{"formula": "B1 O4 P1", "sg": "#1", "case": "(001)-plane biaxial strain: -3%", "experiment": "unstrained B1 O4 P1 (P3121): volume = 9.48 Å³/atom (diffraction)", "xc": "PET-MAD-S 1.6 (machine-learned potential)", "volume [Å³ per atom]": 9}
{"formula": "famatinite (Cu3SbS4)", "experiment": "volume = 19.55 Å³/atom (diffraction)", "xc": "DFT-PBEsol", "volume [Å³ per atom]": 19}